Calculated properties

- W2TiMoTe8 [P-6m2]: r2SCAN+rVV10 length of lattice vector a 3.586 angstrom, c-axis length 28.23 angstrom
- GaAl7P3As5 [Pm], Ge at the Al position (Ge_Al) (site 6 of 7), 1 of 14 replaced: r²SCAN length of lattice vector a 9.699 angstrom, lattice constant b 3.974 angstrom, c-axis length 9.686 angstrom, average distance from the impurity site to the 4 nearest atoms 2.466 angstrom, per-atom volume change ΔV/V_0 0.296 %
- Sn4Ge11Si [P3m1]: r²SCAN length of lattice vector a 4.147 angstrom, c-axis length 27.49 angstrom
- CsTe [Pbam], Bi substituting for Te, 1 in 16: HSE06 length of lattice vector a 6.394 angstrom, lattice constant b 11.87 angstrom, c-axis length 5.089 angstrom, average distance from the dopant site to its nearest neighbor 2.824 angstrom, per-atom volume change ΔV/V_0 3.388 %
- Pd6CuBi [P4/mmm]: r²SCAN length of lattice vector a 4.034 angstrom, c-axis length 7.713 angstrom
- GaPSe4 [P-42c], Si substituting for Ga, 1 in 4: r2SCAN+D3(BJ) length of lattice vector a 6.044 angstrom, c-axis length 8.881 angstrom, average distance from the impurity site to the 4 nearest atoms 2.293 angstrom, per-atom volume change ΔV/V_0 -1.976 %
- Sr5Nb4O15 [P-3m1]: HSE06 length of lattice vector a 5.655 angstrom, c-axis length 11.50 angstrom, crystal density 5.473 g/cm3, mean nearest-neighbour (NN) spacing 2.047 angstrom, average bond length from Nb to its 3 closest atoms 1.879 angstrom; vs expt.: Sr5Nb4O15 (phase not stated): density = 5.49 g/cm³ (from XRD lattice parameters)
- ZnAl3 [P4/mmm]: r²SCAN length of lattice vector a 2.819 angstrom, c-axis length 7.848 angstrom, crystal density 3.896 g/cm3, mean nearest-neighbour (NN) spacing 2.787 angstrom, minimum atomic pair distance r_min 2.777 angstrom
- VRu3 [Cmcm]: PBEsol length of lattice vector a 5.394 angstrom, lattice constant b 9.319 angstrom, c-axis length 4.213 angstrom, crystal density 11.11 g/cm3, mean nearest-neighbour (NN) spacing 2.603 angstrom, average bond length from V to its 12 closest atoms 2.649 angstrom
- r-BN, O at the N position (O_N), 1 of 32 replaced: r2SCAN+rVV10 length of lattice vector a 2.501 angstrom, c-axis length 9.628 angstrom, average distance from the impurity site to the 3 nearest atoms 1.492 angstrom, per-atom volume change ΔV/V_0 -1.323 %
- antifluorite Mg2Ge [Fm-3m], Y at the Mg position (Y_Mg), 1 of 32 replaced: r²SCAN length of lattice vector a 6.392 angstrom, average distance from the impurity site to the 4 nearest atoms 2.811 angstrom, per-atom volume change ΔV/V_0 1.205 %
- Au3Bi5Sb [P31m]: PBEsol length of lattice vector a 6.773 angstrom, c-axis length 5.902 angstrom
- Ba2Ag3GaAl4 [P-4m2], Cu substituting for Ag (5-fold site), 16.7% Cu: r²SCAN length of lattice vector a 4.575 angstrom, average distance from the impurity site to the 5 nearest atoms 2.483 angstrom
- Th3P4-type La3Te4: r²SCAN length of lattice vector a 9.717 angstrom; vs expt.: a = 9.628 Å (diffraction)
- ZrAuGaSn [Pmmm], Al at the Ga position (Al_Ga), 1 of 8 replaced: r²SCAN length of lattice vector a 4.059 angstrom, lattice constant b 4.269 angstrom, c-axis length 4.453 angstrom, average distance from the impurity site to the 12 nearest atoms 2.979 angstrom, per-atom volume change ΔV/V_0 0.032 %
- K2HfPoO6 [Fm-3m], Zr at the Hf position (Zr_Hf), 1 of 4 replaced: r²SCAN length of lattice vector a 8.216 angstrom, average distance from the impurity site to the 6 nearest atoms 2.079 angstrom, per-atom volume change ΔV/V_0 0.280 %
- Pt7Cu4 [P-1]: r²SCAN length of lattice vector a 4.673 angstrom, lattice constant b 4.717 angstrom, c-axis length 7.167 angstrom, crystal density 17.37 g/cm3, mean nearest-neighbour (NN) spacing 2.678 angstrom, minimum atomic pair distance r_min 2.659 angstrom
- Mg8Ga [I4/mmm]: r²SCAN length of lattice vector a 9.360 angstrom, c-axis length 4.423 angstrom, crystal density 2.264 g/cm3, mean nearest-neighbour (NN) spacing 3.049 angstrom, minimum atomic pair distance r_min 3.027 angstrom
- Ba3SiO5 [I4/mcm], Cu at the Si position (Cu_Si), 1 of 4 replaced: r²SCAN length of lattice vector a 7.292 angstrom, c-axis length 11.37 angstrom, average distance from the impurity site to the 4 nearest atoms 1.808 angstrom, per-atom volume change ΔV/V_0 0.643 %
- Pd3AgS4 [P42/m]: r²SCAN length of lattice vector a 6.663 angstrom, c-axis length 6.599 angstrom
- V3O7 [Pmmn], Cl at the O position (Cl_O) (site 1 of 3), 1 of 28 replaced: r2SCAN+D3(BJ) length of lattice vector a 5.357 angstrom, lattice constant b 10.60 angstrom, c-axis length 4.402 angstrom, average distance from the dopant site to its nearest neighbor 2.234 angstrom, per-atom volume change ΔV/V_0 3.058 %
- BaRh3Ge2 [Imma], Ga at the Ge position (Ga_Ge), 1 of 12 replaced: r²SCAN length of lattice vector a 7.312 angstrom, lattice constant b 10.18 angstrom, c-axis length 5.869 angstrom, average distance from the impurity site to the 6 nearest atoms 2.545 angstrom, per-atom volume change ΔV/V_0 0.095 %
- wolframite-type ScNbO4 [P2/c], Mo substituting for Sc, 1 in 4: HSE06 length of lattice vector a 4.789 angstrom, lattice constant b 5.695 angstrom, c-axis length 5.097 angstrom, average distance from the impurity site to the 6 nearest atoms 2.103 angstrom, per-atom volume change ΔV/V_0 0.217 %
- Ta2W3Mo4 [P-3m1], Fe at the Mo position (Fe_Mo) (next to 1 Mo, 3 Ta and 4 W), 1 of 16 replaced: PBEsol length of lattice vector a 4.454 angstrom, c-axis length 8.253 angstrom, average distance from the impurity site to the 8 nearest atoms 2.706 angstrom, per-atom volume change ΔV/V_0 -0.689 %
- Ca2Ni3ZnSi4 [C222], Fe substituting for Ni (4-fold site), 1 in 9: r²SCAN length of lattice vector a 5.632 angstrom, lattice constant b 5.638 angstrom, c-axis length 9.791 angstrom, average distance from the impurity site to the 4 nearest atoms 2.448 angstrom, per-atom volume change ΔV/V_0 0.685 %
- CuBC4N4 [P-43m], Se at the Cu position (Se_Cu), 1 of 4 replaced: PBEsol length of lattice vector a 5.476 angstrom, average distance from the impurity site to the 4 nearest atoms 2.467 angstrom, per-atom volume change ΔV/V_0 5.935 %
- Zr3TiSeTe7 [P3m1], P at the Te position (P_Te) (site 6 of 7), 1 of 21 replaced: r2SCAN+D3(BJ) length of lattice vector a 3.894 angstrom, c-axis length 26.16 angstrom, average distance from the impurity site to the 3 nearest atoms 2.535 angstrom, per-atom volume change ΔV/V_0 -1.508 %
- BeAg2GeO4 [I-4], Pb substituting for Ag (site 2 of 2), 1 in 8: r²SCAN length of lattice vector a 5.036 angstrom, c-axis length 7.646 angstrom, average distance from the impurity site to the 4 nearest atoms 2.476 angstrom, per-atom volume change ΔV/V_0 2.678 %
- TaCuAl6 [P4/mmm]: r²SCAN length of lattice vector a 3.883 angstrom, c-axis length 8.080 angstrom
- α-Ti3AlC2, Ge at the C position (Ge_C), 1 of 16 replaced: r²SCAN length of lattice vector a 3.102 angstrom, c-axis length 18.70 angstrom, average distance from the impurity site to the 6 nearest atoms 2.341 angstrom, per-atom volume change ΔV/V_0 2.569 %
- PtPd3 [P-6m2], Au substituting for Pt, 25% Au: r²SCAN length of lattice vector a 2.767 angstrom, c-axis length 9.144 angstrom, average distance from the impurity site to the 12 nearest atoms 2.791 angstrom, per-atom volume change ΔV/V_0 0.940 %
- BaH2Cu3V2O10 [C2/m]: r²SCAN (remark: not the ground state) length of lattice vector a 10.15 angstrom, lattice constant b 5.938 angstrom, c-axis length 7.873 angstrom; vs expt.: a = 10.273, b = 5.907, c = 7.721 Å (powder X-ray diffraction, on the paper's own axes)